Calculated properties

Within r2SCAN+U, Ba3CrO6 [Cmc21, orthorhombic] is found to have a formation energy of -2.6 eV atom⁻¹.
Fe3Co2 [I4/mmm, tetragonal] was studied in DFT (r2SCAN), where its shear modulus equals 107 GPa and its E equals 272 GPa.
Within r2SCAN+rVV10, CuZn2AlSe4 [I-42m] is found to have a formation energy of -0.8 eV atom⁻¹.
L12 FeNi3 [Pm-3m, cubic] was studied in DFT (r2SCAN), where its atomic volume equals 11 Å³ per atom. In experiments on it, the volume is 11.14 Å³/atom (diffraction).